{"compound": "CsTbZnSe3", "space_group": "Cmcm", "method": "r2SCAN+rVV10", "mass density [g/cm^3]": 5.52, "decomposition energy ΔE_d (compound minus competing phases) [meV atom⁻¹]": -25, "expt.": "density = 5.493 g/cm³ (orthorhombic, 153 K, X-ray density from lattice parameters)"}
{"compound": "AuO", "space_group": "C2/m", "system": "Cd_i", "method": "the study of a defect (r2SCAN+rVV10, against HSE06's band edges)", "mid-gap defect formation energy in the most favourable chemical-potential limit [eV]": 3.28, "interstitial formation energy at mid-gap (elemental reference) [eV]": 0.02}
{"compound": "InSb", "method": "r2SCAN+rVV10", "mass density [g/cm^3]": 5.67, "decomposition energy ΔE_d (compound minus competing phases) [meV atom⁻¹]": -183, "cohesive energy of the solid [eV/atom]": 2.92, "expt.": "density = 5.775 g/cm³ (298 K), cohesive energy = 2.8 eV per atom (zincblende)"}
{"compound": "KBiO2", "space_group": "C2/c", "method": "HSEsol", "volume [Å^3/atom]": 18.6, "expt.": "volume = 18.92 Å³/atom (diffraction)"}
{"compound": "ThTaN3", "space_group": "Pnma", "system": "gap: HSE06, wavelength: 589, thickness: 500", "method": "an independent-particle absorption spectrum (r2SCAN, shifted to HSE06's gap)", "calculated absorption onset offset E_onset − E_g [eV]": 0.21, "real part of the complex refractive index at 589 nm": 4.00, "double refraction for 589 nm light": 0.198}
{"compound": "NaRu2GeN", "space_group": "Cmcm", "method": "DFT-r2SCAN", "magnetic moment per atom [μB/atom]": 0.00}
{"compound": "PaScTc2", "space_group": "Fm-3m", "method": "DFT-r2SCAN", "ΔH_f [eV/atom]": -0.36}
{"compound": "In2SbTe3", "space_group": "Immm", "method": "r2SCAN+rVV10", "compression modulus [GPa]": 46}
{"compound": "Ti4MoTe4(110)", "space_group": "I4/m", "method": "DFT-PBEsol", "work function [eV]": 3.56}
{"compound": "MgAu5Ga(112)", "space_group": "P4/mmm", "method": "DFT-r2SCAN", "surface energy per unit area [J/m^2]": 0.80}
{"compound": "KHf2Te6", "space_group": "Amm2", "method": "r2SCAN+rVV10", "compression modulus [GPa]": 38}
{"compound": "Cs3Ag2F6", "space_group": "C2/c", "method": "HSE06+D3", "calculated band gap E_g [eV]": 2.56}
{"compound": "Na2PbIn2O6", "space_group": "C2/m", "system": "(10-1) surface", "method": "DFT-r2SCAN", "surface energy per unit area [J/m^2]": 0.74}
{"compound": "LaIr3Al2", "space_group": "P6/mmm", "method": "DFT-r2SCAN", "volume [Å^3/atom]": 17.5}
{"compound": "ScNi4H4", "space_group": "I4/m", "method": "DFT-r2SCAN", "ΔH_f [eV/atom]": -0.24}
{"compound": "YNi4Ge2", "space_group": "P4_2/mnm", "method": "DFT-r2SCAN", "calculated band gap E_g [eV]": 0.00}
{"compound": "AuTi5N4", "space_group": "R-3m", "method": "DFT-r2SCAN", "volume [Å^3/atom]": 11.0}
{"compound": "hexagonal Bi2Ge2Te5", "method": "r2SCAN+rVV10", "mass density [g/cm^3]": 7.11, "decomposition energy ΔE_d (compound minus competing phases) [meV atom⁻¹]": 36, "cohesive energy of the solid [eV/atom]": 2.99, "expt.": "density = 7.17 g/cm³ (trigonal, 293 K, from X-ray cell)"}
{"compound": "AgHgSe(112)", "space_group": "C2/m", "method": "DFT-r2SCAN", "surface energy per unit area [J/m^2]": 0.26}
{"compound": "YRhSi2", "space_group": "Cmcm", "method": "DFT-r2SCAN", "compression modulus [GPa]": 133}
{"compound": "LaY3O6", "space_group": "Ia-3", "system": "start: r²SCAN", "method": "G0W0 from r2SCAN", "minimum direct gap from r²SCAN-based G₀W₀ [eV]": 6.00, "E_g,dir − E_g (G0W0 on r2SCAN) [eV]": 0.06}
{"compound": "Ac2HgIn", "space_group": "Pmma", "method": "DFT-r2SCAN", "calculated band gap E_g [eV]": 0.00}
{"compound": "Zr5Sn3", "space_group": "P6_3/mcm", "method": "r2SCAN+rVV10", "ΔH_f [eV/atom]": -0.67, "expt.": "formation enthalpy = -570 kJ/mol"}
{"compound": "2H-SnS2", "method": "rev-vdW-DF2", "volume [Å^3/atom]": 23.1}
{"compound": "Cd2Si2AsP3", "space_group": "C2", "method": "r2SCAN+rVV10", "mass density [g/cm^3]": 4.31, "decomposition energy ΔE_d (compound minus competing phases) [meV atom⁻¹]": 3, "cohesive energy of the solid [eV/atom]": 3.51}
{"compound": "LaRhO3", "space_group": "Pnma", "method": "DD-r2SCANH with spin-orbit coupling", "calculated band gap E_g [eV]": 1.74, "expt.": "band gap = 1.6 eV"}
{"compound": "Zn2GaO2N", "space_group": "Cmc2_1", "system": "against: GaN", "method": "DD-RSH-CAM", "calculated E_g (DD-RSH-CAM) [eV]": 3.15}
{"compound": "MgMo3S4", "space_group": "P-1", "method": "DFT-r2SCAN", "magnetic moment per atom [μB/atom]": 0.00}
{"compound": "Cs2ZrO3", "space_group": "Cmcm", "method": "DFT-r2SCAN", "mass density [g/cm^3]": 5.15, "decomposition energy ΔE_d (compound minus competing phases) [meV atom⁻¹]": -70, "cohesive energy of the solid [eV/atom]": 5.25, "expt.": "density = 5.2 g/cm³ (orthorhombic, theoretical (X-ray) density)"}
{"compound": "ZrGe", "space_group": "P2_13", "method": "DFT-r2SCAN", "ΔH_f [eV/atom]": -0.56}
{"compound": "HfSnO4", "space_group": "Cmmm", "method": "DFT-r2SCAN", "mass density [g/cm^3]": 8.09, "decomposition energy ΔE_d (compound minus competing phases) [meV atom⁻¹]": 28, "cohesive energy of the solid [eV/atom]": 6.30}
{"compound": "YPtZn", "space_group": "Pnma", "system": "(210) surface", "method": "RPBE", "remark": "on (210), next to Pt and Y", "DFT-RPBE energy of side-by-side CH4 dissociation products [eV]": 0.72}